UO3 [Pm-3m] was studied in HISS, where its calculated band-gap energy equals 4.03 eV. In the lab, it shows a band gap of 2.17 eV (experimental value quoted from Idriss).
Within HSE, the (101) surface of CaRhSb2 [P4/nmm] (7.9 Å film) is found to have a calculated band-gap energy of 0.00 eV.
TlMgO6I [P312] was studied in GGA-PBEsol (remark: doubtful: the gap is so narrow that the bands may be crossed or inverted), where its calculated band-gap energy equals 0.11 eV.
Cd2HgTe3 [Cmc21] was studied in TASK, where its calculated band-gap energy equals 1.15 eV.